Calculated properties

r²SCAN predicts that Hf₂Au₂H in P-4m2, #115 has a volume of 15.8 Å³/atom.
optB86b-vdW gives Sn₂Ge₂Te₂SeS in Pmc2₁, #26 a volume of 26.9 Å³/atom.
r2SCAN+rVV10 gives cubic Y2O3 in Ia-3 a volume of 14.8 Å³/atom. In the lab, it shows a volume of 14.90 Å³/atom (295 K, diffraction).
r2SCAN+rVV10 gives GaNbSi₂₂O₄₈ in C2, #5 a volume of 12.6 Å³/atom.